Calculated properties

YHfPdCu intermetallic in No. 216
functional: r²SCAN+D3(BJ)-ATM
N(E) within ~0.2 eV of E_F: 0.681 states/eV per atom
average band velocity magnitude at E_F: 3.883 10⁵ m/s

ZnSiN2 in I-42d, -2% biaxial strain in the (110) plane
functional: DFT-r2SCAN
cell length a: 4.426 Å
c: 8.133 Å
crystal density: 5.067 g/cc
nearest-neighbor distance averaged over all atoms: 1.798 Å
shortest bond length from Si to its first coordination sphere: 1.729 Å
longest Si–neighbour distance in the first coordination sphere: 1.737 Å

rubidium potassium mercury telluride RbKHgTe in No. 119
functional: DD-RSH-CAM
calculated energy gap: 2.81 eV

bixbyite In2O3 in No. 206, -1.2% (001) biaxial strain
functional: DFT-r2SCAN
strain energy: 3.052 meV per atom
average of the two in-plane principal stresses (tension taken as positive): -3.142 GPa

Sc2Si4O11 in No. 2
functional: rVV10
calculated energy gap: 4.00 eV

ThCr2Si2-type SrCo2Si2
functional: PBEsol+DMFT
maximum PM-phase persistent d-shell moment: 0.105 Bohr magnetons
largest instantaneous d-shell magnetic moment: 1.353 Bohr magnetons
QP mass enhancement: 1.208

TeO3 in No. 167, +1.2% (0001) biaxial strain
functional: DFT-r2SCAN
strain energy: 1.230 meV per atom
average of the two in-plane principal stresses (tension taken as positive): 1.792 GPa

beryllium cadmium zinc selenide BeCdZn2Se4 in No. 160, at the lattice parameters of BeCdZn2S4
functional: DFT-r2SCAN
nearest-neighbor distance averaged over all atoms: 2.283 Å
mean Se-site bond distance (CN = 4): 2.343 Å

manganese gallium silicide MnGaSi in No. 139
functional: HSE12s
cell volume per atom: 13.0 Å^3/atom

Mg2Y2ZnAu3 intermetallic in No. 107
functional: DFT-PBEsol
lowest zone-center optical phonon frequency (negative if imaginary): 43.46 cm⁻¹

KNa4I5 in R-3m
functional: DFT (LDA)
formation energy: -1.63 eV atom⁻¹

NiCuTe in F-43m
functional: DFT-HSE06
cell volume per atom: 16.5 Å^3/atom

HfMo3Zr2C2N4 in Amm2
functional: DFT (LDA)
N(E) within ~0.4 eV of E_F: 0.512 states/eV per atom

NbRhCu4 intermetallic in No. 216, at a pressure of 3 GPa
functional: DFT-PBEsol
cell volume per atom: 12.3 Å^3/atom

wurtzite GaP in P63mc, -2.25% biaxial strain in the (11-20) plane, other dimensions held
functional: DD-RSH-CAM
calculated energy gap: 1.87 eV
experimental value: GaP (P63mc): band gap = 2.19 eV (nanostructure, film, 10 K, photoluminescence excitation)

zinc-blende MgSe in No. 216, +1% (110) biaxial strain
functional: PBEsol on HSE06 bands+SOC
spherically averaged electron mobility μ_n (300 K): 311.9 cm² V⁻¹ s⁻¹
average in-plane electron mobility at 300 K (strain plane): 315.6 cm² V⁻¹ s⁻¹
electron mobility perpendicular to the strained plane at 300 K: 304.4 cm² V⁻¹ s⁻¹
isotropically averaged hole mobility (T = 300 K): 20.25 cm² V⁻¹ s⁻¹
μ_h (strain-plane average, 300 K): 12.20 cm² V⁻¹ s⁻¹
component of the hole mobility tensor normal to the strained plane at 300 K: 36.37 cm² V⁻¹ s⁻¹